Calculated properties

At the r2SCAN+U level, NiV2O4 (Imma) shows a bulk modulus B_0 of 171 GPa. At the r2SCAN meta-GGA level, Nb4V12BeB9 (P4/mcc) shows a bulk modulus B_0 of 236 GPa. At the r2SCAN meta-GGA level, FeInO2F2 (I41md) shows a bulk modulus B_0 of 141 GPa. At the r2SCAN+rVV10 level, NaIrSi (P4/nmm) shows a bulk modulus B_0 of 68 GPa. According to r2SCAN meta-GGA, Hf4Nb2Fe7 (R-3m) has a bulk modulus B_0 of 149 GPa. At the r2SCAN meta-GGA level, Fe3Pt5 (Ibam) shows a bulk modulus B_0 of 224 GPa. At the r2SCAN meta-GGA level, CaNiGe2O6 (C2/c) shows a bulk modulus B_0 of 115 GPa. Measurements on MnTiO3 (R3c) find a bulk modulus of 179 GPa (powder, 300 K, X-ray diffraction in a diamond anvil cell). According to r2SCAN+U, MnTiO3 (manganese metatitanate) (R3c) has a bulk modulus B_0 of 171 GPa.